Simulation summary

compound; symmetry; case; theory; remark; result; expt.
BeZn2S3 (beryllium zinc sulfide); Imm2, orthorhombic; -; HSE06+BSE; -; n_BSE(589 nm) 2.535; -
CuAu-ordered CuInSe2; -; (001) in-plane biaxial strain of -3%; PBEsol; -; "energy difference ΔE with respect to the unstrained lattice 9.476 meV/atom; direction-averaged in-plane stress σip (positive for tension) -2.107 GPa"; -
SrScTe3 (strontium scandium telluride); C2/m, monoclinic; -; r2SCAN; -; elastic Debye temperature θD 168.8 K; -
Ba2La2Cu2S4TeSe; Amm2; -; RS-DDH; -; theoretical E_gap 2.0 eV; -
HgGaAlSeTe3; P1, triclinic; -; PBEsol; -; lowest optical phonon frequency at Γ (imaginary shown as negative) 40.55 cm-1; -
La2Rh2AlSi (lanthanum rhodium aluminum silicide); P4mm, tetragonal; in the unit cell of La2Co2AlSi; r2SCAN; -; lowest optical phonon frequency at Γ (imaginary shown as negative) 95.52 cm-1; -
Ba2Sr2Ag4Sb3As; Cm; -; HSE06; -; "ρ_calc 6.240 g/cm^3; ⟨dNN⟩ 2.975 Å; unit-cell parameter a 19.63 Å; unit-cell parameter b 4.776 Å; c 8.273 Å; lattice parameter β (conventional cell) 114.9 °"; -
Mn-Ga-Al compound Mn3Ga2Al; Cmmm, orthorhombic; -; PBEsol; without LO-TO splitting; highest phonon wavenumber at q = 0 (without LO–TO splitting) 337 cm-1; -
PdTa2S4Se2; C2/m; -; r2SCAN+D3(BJ); -; average distance from Ta to its 7 nearest neighbors 2.535 Å; -
Ga3Al3TeSe2S3; P31m, trigonal; (0001) in-plane biaxial strain of +2%; r2SCAN+D3(BJ); -; strain component in the direction normal to (0001) -1.505 %; -
inverse Heusler Ti2CoGa; -; -; WC; -; magnetization M 0.5 μB/atom; -
KTl3F4 (potassium thallium fluoride); Pm, monoclinic; -; PBEsol+D3; -; ΔHf -2.1 eV/atom; -
low quartz (SiO2); -; at 3 GPa; PET-OMAD-S (machine-learned potential); -; cell volume per atom 12 A^3/atom; SiO2 (P3221) at ambient pressure: volume = 12.55 Å³/atom (diffraction)
ZnAlBO4; I-4; -; r2SCAN+D4; -; total (electronic + ionic) dielectric constant 7; -
Cu2HgSnSe3Te; Cm, monoclinic; (010) in-plane biaxial strain of -1.5%; r2SCAN; -; "DOS within ~0.2 eV of EF 0.068 states/eV per atom; energy difference ΔE with respect to the unstrained lattice 3.541 meV/atom; direction-averaged in-plane stress σip (positive for tension) -1.442 GPa"; -
ZnSnP2 (zinc tin phosphide); P-4m2, tetragonal; (001) in-plane biaxial strain of -1%; HSE06; -; theoretical Eg (direct) 1.466 eV; ZnSnP2 (chalcopyrite, I-42d): band gap = 1.45 eV (300 K, direct, undoped)
Rh2ZnAl; Fm-3m; -; OFR2; -; "DOS within ~0.2 eV of EF 0.272 states/eV per atom; mean Fermi speed 8.002 10⁵ m/s"; -
Ba2ZrTiS6 (barium zirconium titanium sulfide); Fm-3m, cubic; -; HLE17; doubtful; average electron effective mass 0.32 m_0; -
Zn4S2SeTe; I-4, tetragonal; -; rSCAN; -; average electron effective mass 0.15 m_0; -
Ba-Pt-Cu compound BaPt3Cu2; P6/mmm, hexagonal; -; LDA; -; lowest optical phonon frequency at Γ (imaginary shown as negative) 68.86 cm-1; -
Zr3Sb (zirconium antimonide); Pmmn, orthorhombic; -; HSEsol; -; theoretical E_gap 0.0 eV; -
CrB-type NbB; Cmcm; -; optB88-vdW; -; theoretical E_gap 0.0 eV; band gap = 0 eV (B_f, a metal, no gap)
CaAuF5 (calcium gold fluoride); P-1, triclinic; (001) in-plane biaxial strain of -1%; HSE06; -; theoretical Eg (direct) 4.671 eV; -
LiCNS; R3m, rhombohedral; -; B1WC; -; theoretical E_gap 5.6 eV; -
Ag-Au-Sn compound AgAuSn; R-3m, rhombohedral; -; PET-OMAD-S (machine-learned potential); -; "stiffness matrix element C44 11.96 GPa; νH 0.412; vL (polycrystal) 2.849 km/s; speed of sound (shear waves, polycrystal) 1.101 km/s; elastic Debye temperature θD 134.7 K"; -
HgZn3S2Se2; Pm, monoclinic; -; PBEsol; -; ΔHf -0.6 eV/atom; -
Zr-Ru-Cu compound ZrRuCu2; P4/mmm, tetragonal; -; PBEsol; -; "stiffness matrix element C13 135.9 GPa; stiffness matrix element C33 244.2 GPa; stiffness matrix element C44 104.5 GPa; direction-averaged Drude plasma frequency 2.922 eV; basal-plane Drude plasma energy ħω_p 3.036 eV; ωp ∥ c 2.682 eV"; -
InAl3Sb4 (indium aluminum antimonide); P3m1, trigonal; -; rev-vdW-DF2; -; lowest optical phonon frequency at Γ (imaginary shown as negative) 35.73 cm-1; -
NbV2; Fd-3m; -; r2SCAN+rVV10; -; cell volume per atom 15 A^3/atom; -
γ-CuBr; -; -; PBEsol; -; cell volume per atom 22 A^3/atom; volume = 23.03 Å³/atom (diffraction)
ScGaN2 (scandium gallium nitride); P3m1, trigonal; ε_[1-100] = -3%, uniaxial; PET-MAD-S 1.6 (machine-learned potential); -; lowest optical phonon frequency at Γ (imaginary shown as negative) 141.7 cm-1; -
InFeF6; P-1; -; PBEsol; -; cell volume per atom 14 A^3/atom; -